CsCdCl3 (R-3m) was studied in GGA-PBEsol, where its formation energy per atom equals -1.55 eV per atom. Experimentally, CsCdCl3 (6-layer polytype, P63/mmc) has a formation enthalpy of -873 kJ/mol (powder, 298.1 K, solution calorimetry).
Within GGA-PBE, Cd4SnSiO8 (F-43m) is found to have a formation energy per atom of -1.45 eV per atom.
Li2Pb2Mg2O5 (P-3m1) was studied in revTPSS (remark: doubtful: it includes the strain energy of another functional's geometry), where its formation energy per atom equals -1.76 eV per atom.
Hg5MgS6 (Cm, #8) was studied in PET-OMat-S (machine-learned potential), where its formation energy per atom equals -0.33 eV per atom.
Within r²SCAN, VZrN2 (P4/mmm, #123) (remark: doubtful: it includes the strain energy of another functional's geometry) is found to have a formation energy per atom of -1.54 eV per atom.
GaB2Al3Sb6 (P31m, #157) was studied in revTPSS, where its formation energy per atom equals 0.19 eV per atom.
Within GGA-PBEsol, CuNb (Pm-3m, #221) is found to have a formation energy per atom of 0.20 eV per atom.
CoMn3B2 (Fmm2) was studied in GGA-PBE, where its formation energy per atom equals -0.33 eV per atom.